Simulation summary

Within HSE06+BSE, ordered Ga₀.₅Sc₀.₅N (P-3m1) (on the lattice of GaAlN2) is found to have a 589 nm refractive index with excitonic contributions included of 2.597.
MgGeN2 (R-3m) (+1% uniaxial strain along [1-100]) was studied in HSE06+BSE, where its 589 nm refractive index with excitonic contributions included equals 2.508.
ordered Ge₀.₅Si₂.₅N₄ (I-4) was studied in G0W0+BSE, where its 589 nm refractive index with excitonic contributions included equals 2.207.
Pb₂FeTaO₆ (Pmm2) (+2% uniaxial strain along [001], other dimensions held) was studied in HSE06+BSE (remark: not the ground state), where its 589 nm refractive index with excitonic contributions included equals 2.392.
Within HSE06+BSE, ordered Ba₀.₂₅Sr₀.₇₅O (Pm-3m) is found to have a 589 nm refractive index with excitonic contributions included of 2.013.
Within HSE06+BSE, Sr2MgH6 (P-3m1) (-1% uniaxial strain along [11-20]) is found to have a 589 nm refractive index with excitonic contributions included of 2.365.
Within HSE06+BSE, ordered Ba₀.₅Sr₀.₅Cl₂ (P4/mmm) (+2.4% biaxial strain in the (110) plane, other dimensions held) is found to have a 589 nm refractive index with excitonic contributions included of 1.838.
BaAl2HfO6 (P4/mmm) was studied in G0W0+BSE, where its 589 nm refractive index with excitonic contributions included equals 2.200.
Within HSE06+BSE, Zn₂Sb₂O₇ (C2/m) is found to have a 589 nm refractive index with excitonic contributions included of 1.984.
perovskite MgGeO₃ was studied in HSE06+BSE, where its 589 nm refractive index with excitonic contributions included equals 1.972. Experiment gives MgGeO3 (phase not stated) a refractive index of 1.741 (at 589 nm, least principal value).
Within G0W0+BSE, BeCdSiO₄ (I-4) is found to have a 589 nm refractive index with excitonic contributions included of 1.769.
Within HSE06+BSE, AlN (Fm-3m) (-3% uniaxial strain along [110]) is found to have a 589 nm refractive index with excitonic contributions included of 2.348. Experimentally, unstrained AlN (wurtzite, P63mc) has a refractive index of 2.15 (300 K, infrared).
Within HSE06+BSE, kyanite (Al₂SiO₅) (-1% biaxial strain in the (001) plane) is found to have a 589 nm refractive index with excitonic contributions included of 1.749. When unstrained Al2SiO5 (kyanite, P-1) is measured, the refractive index is 1.72 (at 589 nm, mineral).
Within HSE06+BSE, ordered Sr₀.₅Ca₀.₅Mg₂O₃ (C2/m) is found to have a 589 nm refractive index with excitonic contributions included of 1.930.
Within HSE06+BSE, Yb2O2S (P-3m1) is found to have a 589 nm refractive index with excitonic contributions included of 2.326.
CuCNS (P63mc) was studied in HSE06+BSE, where its 589 nm refractive index with excitonic contributions included equals 2.320.
cotunnite-type CdF₂ (+1% biaxial strain in the (010) plane) was studied in HSE06+BSE, where its 589 nm refractive index with excitonic contributions included equals 1.723. Measurements on unstrained CdF2 (Fm-3m) find a refractive index of 1.5726 (at 632.8 nm).
Within HSE06+BSE, Sr₂Si₃O₈ (C2/m) is found to have a 589 nm refractive index with excitonic contributions included of 1.856.
Be2AsN3 (Cmc21) was studied in HSE06+BSE, where its 589 nm refractive index with excitonic contributions included equals 2.242.
Within HSE06+BSE, YScGe₂O₇ (C2) is found to have a 589 nm refractive index with excitonic contributions included of 1.974.
Al4CO4 (Cmc21) (-1% biaxial strain in the (001) plane) was studied in G0W0+BSE, where its 589 nm refractive index with excitonic contributions included equals 1.851. In experiments on unstrained Al4CO4 (orthorhombic), the refractive index is 2.01 (at 589 nm, greatest principal value).
Ba₃SnO₅ (P-43m) (on the lattice of Ba3GeO5) was studied in G0W0+BSE, where its 589 nm refractive index with excitonic contributions included equals 1.987.
BaNaSeF (P4/nmm) was studied in HSE06+BSE, where its 589 nm refractive index with excitonic contributions included equals 2.256.
hexagonal diamond (C) was studied in HSE06+BSE, where its 589 nm refractive index with excitonic contributions included equals 2.454. Experiment gives C (phase not stated) a refractive index of 2.419.